According to DFT-PBE, ScTaO4 in P-4m2, tetragonal has an average volume per atom of 11 Å³/atom.
According to PBE+U, Li2CrMn2O7 in P-1, triclinic has an average volume per atom of 10 Å³/atom.
According to BLYP, Cu2O in Pn-3m (+0.75% biaxial strain in the (001) plane) has a ΔE vs. the undeformed cell of 0.333 meV per atom and an avg. in-plane stress (+ = tension) of 0.447 GPa.
According to DFT-PBEsol, TaZr2NbSi4 in Pmmm, orthorhombic has an average volume per atom of 16 Å³/atom.
According to HSE06@PBE, a sheet of HfSSe has a computed Eg of 1.6 eV.
According to SCAN, B2 NiAl in Pm-3m, cubic has an average volume per atom of 12 Å³/atom. In the lab, it shows a volume of 11.96 Å³/atom (diffraction).
At the r²SCAN+rVV10 level, PtNi3Ge2Si2 in Amm2, orthorhombic (remark: doubtful: it includes the strain energy of another functional's geometry) shows a formation enthalpy of -0.3 eV per atom.
According to DFT-PBE, BaMg2P2 in P-3m1 (+1.2% biaxial strain in the (10-10) plane) has a ΔE vs. the undeformed cell of 2.431 meV per atom and an avg. in-plane stress (+ = tension) of 1.272 GPa.
At the PBE0@PBE level, Ge2SeTe in Cm, monoclinic (-1% biaxial strain in the (010) plane) shows a computed Eg (direct) of 1.486 eV.
At the r²SCAN+D3(BJ) level, Al2TeSe in R3m, rhombohedral shows a density ρ of 3.864 g cm⁻³, an average nearest-neighbor distance of 2.546 angstrom, a lattice parameter a of 3.914 angstrom, a lattice parameter c of 25.31 angstrom and an average Al-site bond length (4 nearest neighbors) of 2.562 angstrom.
According to DFT-PBE, rutile-type VF2 (-0.5% biaxial strain in the (001) plane) has a hole effective mass (harmonic mean over directions) of 3.314 m_e, a maximum site-projected spin moment of 2.698 μB, a ΔE vs. the undeformed cell of 0.446 meV per atom and an avg. in-plane stress (+ = tension) of -0.691 GPa.
At the DFT-PBEsol level, HfTa2NbN4 in P3m1, trigonal (P3m1 order with 20% unlike pairs) shows an average volume per atom of 11 Å³/atom.
At the DFT-PBEsol level, GeSi3O8 in C2, monoclinic (-0.75% biaxial strain in the (001) plane) shows a computed Eg (direct) of 4.781 eV.
At the PET-OMat-S (machine-learned potential) level, AgInCuSn in Pm, monoclinic shows a formation enthalpy of 0.1 eV per atom.
According to hybrid DFT (HSE06), Bi2RuFeO6 in C2/m, monoclinic (at 3 GPa) has a maximum site-projected spin moment of 4.211 μB.
According to AM05, diamond-cubic Ge in Fd-3m has an average volume per atom of 23 Å³/atom. When it is measured, the volume is 22.63 Å³/atom (diffraction).
According to PET-OMat-S (machine-learned potential), Ge3Si in R-3m, rhombohedral (+3% shear strain between [11-20] and [1-100]) has a ΔE vs. the undeformed cell of 3.283 meV per atom and a shear stress of 1.510 GPa.
According to DFT-PBE, GaBi in P63/mmc, hexagonal has a B0 of 44 GPa.
According to DFT (LDA), MgMnSeTe in Pmm2, orthorhombic (remark: not the ground state) has a hole effective mass (harmonic mean over directions) of 0.364 m_e and a maximum site-projected spin moment of 4.383 μB.
According to EAM (force field), FePdNi2 in R3m, rhombohedral (-2% uniaxial strain along [0001]) has a ΔE vs. the undeformed cell of 3.361 meV per atom and a uniaxial stress (tension positive) of -4.422 GPa.
At the SCAN level, PbSrHfSnO6 in Pmmm, orthorhombic (at 6 GPa) (remark: doubtful) shows a hole effective mass (harmonic mean over directions) of 0.615 m_e.
At the AM05 level, InGaAl2P4 in P-4m2, tetragonal shows a hole effective mass (harmonic mean over directions) of 0.265 m_e.
According to DFT-PBEsol, SnGeSi2O8 in Pmmm, orthorhombic (+2% biaxial strain in the (001) plane) has a hole effective mass (harmonic mean over directions) of 1.462 m_e, a ΔE vs. the undeformed cell of 14.91 meV per atom and an avg. in-plane stress (+ = tension) of 12.67 GPa.
At the rigid-ion Morse (force field) level, Ba2ZrTiO6 in Amm2, orthorhombic (-1% biaxial strain in the (100) plane) (remark: doubtful) shows an average volume per atom of 14 Å³/atom.